Calculated properties

Crystal, Symmetry, System, Theory, Result, measured
GeSi2C2Sn, Cm, "(010) surface, 6.9 Å film", DFT (PBEsol), ionization potential 4.81 eV, -
CaH2O2, P-3m1, -, PET-OMat-S+D3(BJ) (machine-learned potential), volume 10.6 Å³ per atom, volume 10.96 Å³/atom (diffraction)
Ca₂F₆Pb, P3̄m1, "(101̄0) face, 3.5 Å thin film", DFT (PBE), surface energy 0.38 J/m², -
GeSi₃W₂, Amm2, -, DFT (PBEsol), lowest optical phonon at the zone centre (negative if imaginary) 136.9 cm⁻¹, -